## In3GaP4 (#156)
DFT-r2SCAN results
computed maximum gap around the Fermi energy: 0.763 eV
computed energy gap between occupied and unoccupied states: 0.763 eV
lab value: In0.75Ga0.25P (P63mc): band gap = 1.6 eV (nanostructure, 10 K, photoluminescence assigned to band-to-band emission)

## La2FeAlO6 (#148), neutral v_Al, 40-atom supercell
DFT-PBE results
remark: not the ground state
computed maximum gap around the Fermi energy: 0.412 eV
computed energy gap between occupied and unoccupied states: 0.326 eV

## Al2SeS (#187), neutral v_Al (next to 1 Al and 3 Se), 32-atom supercell
DFT-HSE06 results
remark: doubtful
computed maximum gap around the Fermi energy: 1.103 eV
M_tot per cell: 0.500 μ_B
max. atomic spin moment ms: 0.024 μ_B

## Si3Ge2Sn (#156)
mBJ results
computed maximum gap around the Fermi energy: 0.612 eV
computed energy gap between occupied and unoccupied states: 0.612 eV

## InScS3 (#194)
DFT-HSE06 results
computed maximum gap around the Fermi energy: 1.838 eV
computed energy gap between occupied and unoccupied states: 1.838 eV

## WMoS2Se2 (Pm)
HSE06@PBE results
remark: doubtful: the step to a band edge, which was taken from another method's bands, may not hold here
computed maximum gap around the Fermi energy: 1.263 eV
computed energy gap between occupied and unoccupied states: 1.263 eV
lab value: WMoS2Se2 (alloy, P63/mmc): optical gap = 1.74 eV (nanostructure, UV-Vis absorbance)

## Ge4Si3 (#8)
HSE06@PBE results
computed maximum gap around the Fermi energy: 1.058 eV
computed energy gap between occupied and unoccupied states: 1.058 eV

## Ga2AlN3 (#44), Sn_Ga, with 5.56% tin
DFT-r2SCAN results
computed maximum gap around the Fermi energy: 2.636 eV
computed energy gap between occupied and unoccupied states: 0.000 eV
lab value: Ga2AlN3 (alloy, P63mc): band gap = 4.09 eV (film, photoluminescence peak)

## iron antimonate (FeSbO4) (#65)
HSEsol results
computed maximum gap around the Fermi energy: 3.074 eV
computed energy gap between occupied and unoccupied states: 3.074 eV
max. atomic spin moment ms: 4.250 μ_B

## Ge3N4 (P31c), neutral Ge vacancy (site 2 of 2), 28-atom cell
DFT-r2SCAN results
computed maximum gap around the Fermi energy: 0.862 eV
computed energy gap between occupied and unoccupied states: 0.411 eV

## Ca2BiNbO6 (#38), W_Nb, 1 of 4 replaced
HSEsol results
computed maximum gap around the Fermi energy: 2.034 eV
computed energy gap between occupied and unoccupied states: 1.910 eV
M_tot per cell: 1 μ_B
max. atomic spin moment ms: 0.692 μ_B

## K3NaCr2O8 (P-3m1)
PBE+U results
computed maximum gap around the Fermi energy: 3.071 eV
computed energy gap between occupied and unoccupied states: 3.071 eV